First-principles data

Calculations on orthorhombic In2 N6 Sc1 Y3 [Pmmm, #47] ((001) biaxial strain, ε = +3%) with r2SCAN yield a maximum distance from N to its first-shell neighbors of 2.453 Å and an out-of-plane strain normal to (001) of -1.422 %.

With HSE06, we obtain for orthorhombic As1 B1 Ga1 N1 [Pmn2_1, #31] (at the lattice parameters of GaBNP) a calculated bandgap energy of 1.2 eV.

With PBE, we obtain for Ge2Si [C2/m] (at 8 GPa) a maximum distance from Si to its first-shell neighbors of 2.364 Å and a ΔV/V of -8.812 %.

Calculations on tetragonal Ni2 V1 [I4/mmm, #139] with LDA yield a mean density of states in a window of roughly ±0.2 eV centred on E_F of 0.800 states/eV per atom and a Fermi velocity averaged over the Fermi surface of 2.267 10⁵ m/s.

Experiment gives B1 F4 Li1 (P3121) a formation enthalpy of -1843 kJ/mol (298.15 K, National Bureau of Standards critical evaluation of thermochemical measurements). With LAK, we obtain for orthorhombic B1 F4 Li1 [Cmcm, #63] (remark: doubtful: it includes the strain energy of another functional's geometry) a heat of formation of -3.2 eV per atom.

With WC+SOC, we obtain for Te [Pm-3m] (-3% uniaxial strain along [110]) a mean density of states in a window of roughly ±0.2 eV centred on E_F of 0.579 states/eV per atom and a Fermi velocity averaged over the Fermi surface of 14.16 10⁵ m/s.

With rev-vdW-DF2, we obtain for SnCdSSe [Pm] (+3% biaxial strain in the (001) plane, other dimensions held) a calculated bandgap energy of 0.0 eV.

With BLYP, we obtain for Ti2PtNiSi2 [Pmn21] (-0.75% biaxial strain in the (010) plane) a mean density of states in a window of roughly ±0.4 eV centred on E_F of 0.546 states/eV per atom, an energy relative to the unstrained structure of 1.533 meV atom⁻¹ and a half-trace of the in-plane stress tensor (compression negative) of -2.217 GPa.

Calculations on trigonal Cd1 S2 Zn1 [P3m1, #156] (at the lattice parameters of CdZnSe2) with Stillinger-Weber (force field) yield an isotropic shear modulus μ (Hill approximation) of 36.33 GPa, a Hill-averaged Young's modulus of 88.38 GPa, an elastic stiffness constant C11 of 106.2 GPa, an elastic stiffness constant C12 of 29.90 GPa, an elastic stiffness constant C13 of 22.88 GPa and an elastic stiffness constant C33 of 104.2 GPa.

Calculations on EuRhAu2Si2 [Cmmm] with PBE+U yield a net spin moment of 1.2 μB per atom.

Calculations on tetragonal Al5 Au4 Ga3 [P-42m, #111] (P-42m configuration, 42% heteroatomic pairs) with optB88-vdW (remark: doubtful: it includes the strain energy of another functional's geometry) yield an energy per atom referenced to the P-43m atomic arrangement of -7.191 meV atom⁻¹.

Calculations on monoclinic Ag7 Cu3 Pd2 Sn4 [Pm, #6] (uniaxial strain ε = -2.4% along [001]) with PBE yield a mean density of states in a window of roughly ±0.4 eV centred on E_F of 0.311 states/eV per atom.

With r2SCAN, we obtain for Al2O3 [Pna21] (remark: doubtful) a m_h* (harmonic average over directions) of 4.969 mₑ.

Calculations on GaB4P5 [Cm] with PET-OMat-S (machine-learned potential) yield an isotropic shear modulus μ (Hill approximation) of 108.3 GPa, a Hill-averaged Young's modulus of 253.6 GPa, a Hill-averaged Poisson ratio of 0.171, a Vickers hardness H_V from an empirical formula of 16.36 GPa, a polycrystalline longitudinal sound velocity of 9.014 km/s and an aggregate shear-wave velocity V_S of 5.681 km/s.

Calculations on monoclinic Al3 N4 Sc1 [Cm, #8] (Cm configuration, 46% heteroatomic pairs) with r2SCANh yield a calculated bandgap energy of 5.0 eV.

With EAM (force field), we obtain for monoclinic Mo1 Ta1 W6 [P2/m, #10] ((001) biaxial strain, ε = +1%) an energy relative to the unstrained structure of 5.039 meV atom⁻¹ and a half-trace of the in-plane stress tensor (compression negative) of 4.958 GPa.

With PBEsol, we obtain for cubic Ga1 Sn1 V6 [Pm-3, #200] (ferromagnetic configuration) a lattice parameter along the a axis of 4.814 Å, a theoretical density of 7.353 g/cm3 and a mean NN distance of 2.385 Å.

Experiment gives Sn1 Ti2 (P63/mmc) at ambient pressure a volume of 17.81 Å³/atom (diffraction). With PET-OMat-S (machine-learned potential), we obtain for hexagonal Sn1 Ti2 [P6_3/mmc, #194] (at a pressure of 10 GPa) an average volume per atom of 17 Å³/atom.

With PET-OMat-S (machine-learned potential), we obtain for Cd6SSe2Te3 [C2/m] a lowest zone-center optical phonon frequency (negative if imaginary) of -39.83 cm⁻¹.

With r2SCAN+D3(BJ), we obtain for hexagonal B4 N3 Sb1 [P-6m2, #187] a heat of formation of 1.2 eV per atom.

With TPSS, we obtain for orthorhombic Cd1 Mg2 Te6 W1 [Imm2, #44] (remark: doubtful) a mean density of states in a window of roughly ±0.2 eV centred on E_F of 0.165 states/eV per atom.

Calculations on trigonal Hg5 Mg1 Se3 Te3 [P3m1, #156] (at the lattice parameters of MgCd5Se3Te3) with PBEsol (remark: doubtful: the k-mesh, or the interpolation on it, may be too coarse) yield an aggregate shear-wave velocity V_S of 1.197 km/s and a Debye temperature from elastic constants of 128.6 K.

Calculations on ZrNbCN [R3m] (+3% uniaxial strain along [11-20]) with PBE yield a mean density of states in a window of roughly ±0.2 eV centred on E_F of 0.337 states/eV per atom and a Fermi velocity averaged over the Fermi surface of 6.610 10⁵ m/s.

With PBEsol, we obtain for tetragonal Ba1 Hf2 O6 Pb1 [P4/mmm, #123] an effective mass of electrons of 0.65 mₑ.